DFT results

According to r2SCAN+U shifted to the HSE06 gap, Li₃Mn₄O₈ [C2/m, #12] has a refractive index n (λ → ∞) of 2.13, a high-frequency dielectric constant of 4.54, a real refractive index (589 nm) of 2.22, an optical anisotropy Δn in the long-wavelength limit of 0.393, a birefringence (λ = 589 nm) of 0.452 and an Abbe number of 15. According to HSE06, plumbous oxide [P6₃mc, #186] has a calculated smallest direct band-gap energy E_g,dir of 2.82 eV, a calculated band gap with SOC of 2.36 eV and a calculated direct gap E_g,dir with spin-orbit coupling included of 2.80 eV. In experiments on PbO (P4/nmm), the smallest direct gap is 2.84 eV (300 K, optical absorption). In experiments on PbO (tetragonal alpha-PbO, P4/nmm), the band gap is 1.9 eV (optical measurement). At the r2SCAN level, Y₃Cu₃Ga₈ [Immm, #71] shows a number of electrons in occupied 4p states per Ga atom of 2.3 and a centroid of the occupied Ga 4p PDOS (E_F = 0) of -3.72 eV. At the r2SCAN+U level, SrLa3Ni2O8 [Amm2] shows a nearest-neighbour bond length d(Ni–O) of 1.87 Å, a nearest-neighbour bond length d(La–O) of 2.33 Å and a nearest-neighbour bond length d(Sr–O) of 2.47 Å.